Y2SiTe (R-3m) / HSE06+D3 / magnetization M: 0.0 μB/atom
Mn4N3 (I4/mmm) / r²SCAN / magnetization M: 0.1 μB/atom
Fe2CoSi (P4/nmm) / r²SCAN / magnetization M: 1.4 μB/atom [lab value: Fe2CoSi (F-43m): saturation moment per atom 1.3 μB (polycrystal, 1.8 K, SQUID magnetometry)]
Fe3Co4Al (Im-3m) / r²SCAN / magnetization M: 1.9 μB/atom